Simulation summary

compound & space group & case & functional & formation energy [eV/atom] & experiment \\
\hline
FeIr(BO$_{3}$)$_{2}$ & #148 & - & r²SCAN+U & -1.94 & - \\
Na3AlH6 & Fm-3m & - & r²SCAN & -0.23 & Na3AlH6 (P21/c): formation enthalpy = -238 kJ/mol \\
Ag$_{2}$FeO$_{3}$ & #36 & - & r²SCAN & -0.69 & - \\
Cr2F5 & C2/m & - & r²SCAN+U & -2.85 & - \\
VN & #194 & - & GGA-PBE & -1.05 & VN (Fm-3m): formation enthalpy = -217.1 kJ/mol, or -1.125 eV/atom (298.15 K) \\
LiVCl3 & P6322 & - & HSE & -1.88 & - \\
Co$_{2}$CrTaO$_{6}$ & #146 & - & r²SCAN+U & -2.23 & - \\
Nb$_{3}$B$_{4}$ & #71 & - & GGA-PBE & -0.80 & - \\
scheelite-type LiBiF$_{4}$ & - & - & r²SCAN & -2.81 & - \\
NaBF$_{4}$ & #181 & - & GGA-PBE & -2.95 & NaBF4 (Cmcm): formation enthalpy = -1844.7 kJ/mol (298 K) \\
Pb$_{2}$PtI$_{6}$ & #14 & NSP calculation & r²SCAN+rVV10 & -0.51 & - \\
K2O & Fd-3m & - & HSE & -0.74 & K2O (Fm-3m): formation enthalpy = -361.5 kJ/mol, or -1.249 eV/atom (298 K) \\
Mg4CdTe5 & I-4 & - & HSEsol & -0.92 & - \\
MgS & #63 & - & r²SCAN & -1.63 & MgS (Fm-3m): formation enthalpy = -346 kJ/mol (298.15 K) \\
Mn$_{2}$CoSb & #63 & - & r²SCAN & -0.06 & - \\
PrThAsSe & R3m & - & r²SCAN+rVV10 & -1.85 & - \\
Ti$_{2}$FeGa$_{8}$ & #123 & - & r²SCAN & -0.28 & - \\
Y$_{2}$Pt & #62 & - & r²SCAN & -1.00 & - \\
MgSiAs$_{2}$ & #21 & - & r²SCAN & -0.41 & - \\
GdReO$_{4}$Cl$_{2}$ & #12 & - & r²SCAN & -2.22 & - \\
chalcopyrite AgAlS2 & I-42d & - & HSEsol & -0.90 & - \\
Mn3S3·2H2O & C2 & - & r²SCAN+rVV10 & -1.02 & - \\
ZrAuAl & P63/mmc & - & r²SCAN & -0.67 & - \\
BiCuOSe & #129 & - & r²SCAN+rVV10 & -0.77 & - \\
KCuSe & P21/c & - & r²SCAN+rVV10 & -0.74 & - \\
Li$_{3}$MnNH$_{2}$ & #129 & - & r²SCAN+rVV10 & -0.45 & - \\
SiO$_{2}$ & #194 & - & GGA-PBE & -2.76 & SiO2 (phase not stated): formation enthalpy = -910.7 kJ/mol (298 K) \\
Cs$_{8}$Te$_{3}$ & #47 & - & r²SCAN & -0.98 & - \\
K$_{2}$NiH$_{7}$ & #166 & - & GGA-PBE & -0.16 & - \\
Cs$_{2}$NiAs$_{2}$ & #63 & - & r²SCAN & -0.34 & - \\
Al(SO4)F & Pnma & - & HSE & -2.28 & - \\
LiB & #166 & - & r²SCAN & 0.04 & - \\